First-principles data

* cubic perovskite potassium niobate: GGA-PBE enthalpy of formation -2.55 eV per atom; vs experiment: KNbO3 (orthorhombic perovskite, Amm2): formation enthalpy = -1336 kJ/mol (powder, 298 K, oxide melt solution calorimetry with thermochemical cycle)
* B2 cobalt aluminide in #221: LDA enthalpy of formation -0.64 eV per atom; vs experiment: formation enthalpy = -110.5 kJ/mol, or -0.5726 eV/atom (cubic, 298 K)
* PtNiCu6 in P4/mmm: GGA-PBE enthalpy of formation -0.06 eV per atom
* YScN2 in #8: WC (remark: doubtful: it includes the strain energy of another functional's geometry) enthalpy of formation -1.94 eV per atom
* GeScSbSe4 in #119: PET-OMAD-S (machine-learned potential) enthalpy of formation -0.69 eV per atom
* AgS in #15: LDA enthalpy of formation -0.08 eV per atom
* La2ScTaO7 in #65: SevenNet-0+D3(BJ) (machine-learned potential) enthalpy of formation -3.28 eV per atom
* Ti2Si3C5 in P3m1: GGA-PBEsol (remark: doubtful: it includes the strain energy of another functional's geometry) enthalpy of formation -0.12 eV per atom
* BaLu2V2O7 in #44: PBE+U enthalpy of formation -3.22 eV per atom
* ZrSn2SiO8 in #12: GGA-PBE enthalpy of formation -2.24 eV per atom
* InGaAlAs3 in #44: LDA (remark: doubtful: it includes the strain energy of another functional's geometry) enthalpy of formation -0.31 eV per atom
* NiSi in F-43m: GGA-PBEsol (remark: doubtful: it includes the strain energy of another functional's geometry) enthalpy of formation 0.27 eV per atom; vs experiment: NiSi (Pnma): formation enthalpy = -85.3 kJ/mol (298 K)
* SrCaF4 in #123: GGA-PBEsol enthalpy of formation -3.92 eV per atom
* CdPTe3 in #12: r2SCAN+D3(BJ) (remark: doubtful: it includes the strain energy of another functional's geometry) enthalpy of formation -0.12 eV per atom
* B2NSb in #156: LDA enthalpy of formation 0.50 eV per atom
* tetragonal tungsten trioxide in #130: WC enthalpy of formation -2.24 eV per atom; vs experiment: WO3 (monoclinic, P21/c): formation enthalpy = -842.7 kJ/mol (298 K)
* HfTi3Si4 in Pmmm: GGA-PBEsol enthalpy of formation -0.57 eV per atom
* NaSb2NbO6 in P4mm: LDA (remark: doubtful: it includes the strain energy of another functional's geometry) enthalpy of formation -1.95 eV per atom
* YIn2AlO6 in R3: GGA-PBE (remark: doubtful: it includes the strain energy of another functional's geometry) enthalpy of formation -2.30 eV per atom
* HgZnSe2 in #156: LDA (remark: doubtful: it includes the strain energy of another functional's geometry) enthalpy of formation -0.40 eV per atom
* Pb2FeBiO6 in #123: GGA-PBEsol enthalpy of formation -1.03 eV per atom
* Au2CuIn in #156: PET-MAD-S 1.6 (machine-learned potential) enthalpy of formation 0.06 eV per atom
* BeSiN2 (beryllium silicon nitride) in #187: WC (remark: doubtful: it includes the strain energy of another functional's geometry) enthalpy of formation -0.19 eV per atom
* In2Ga2As3Sb in Pm: GGA-PBE enthalpy of formation -0.20 eV per atom